Benchmark for KCdN3O6 (R3)

Lattice constant c
- calculated, r2SCAN meta-GGA: 9.042 Å
- calculated, DFT (PBEsol): 9.048 Å
- calculated, HSE06 hybrid DFT: 9.168 Å
- lab: 9.129 Å (295 K, X-ray powder diffraction)

Volume
- calculated, DFT (PBEsol): 13.71 Å³/atom
- calculated, r2SCAN meta-GGA: 13.65 Å³/atom
- calculated, BEEF-vdW: 14.94 Å³/atom
- calculated, r2SCAN+rVV10: 13.26 Å³/atom
- calculated, vdW-DF-cx: 13.69 Å³/atom
- calculated, CAM-B3LYP: 13.96 Å³/atom
- calculated, SevenNet-l3i5 (machine-learned potential): 14.72 Å³/atom
- lab: 13.80 Å³/atom (diffraction)

Lattice constant a
- calculated, HSE06 hybrid DFT: 7.673 Å
- calculated, r2SCAN meta-GGA: 7.583 Å
- calculated, DFT (PBEsol): 7.6 Å
- lab: 7.589 Å (diffraction)
- lab: 7.59 Å (powder X-ray diffraction)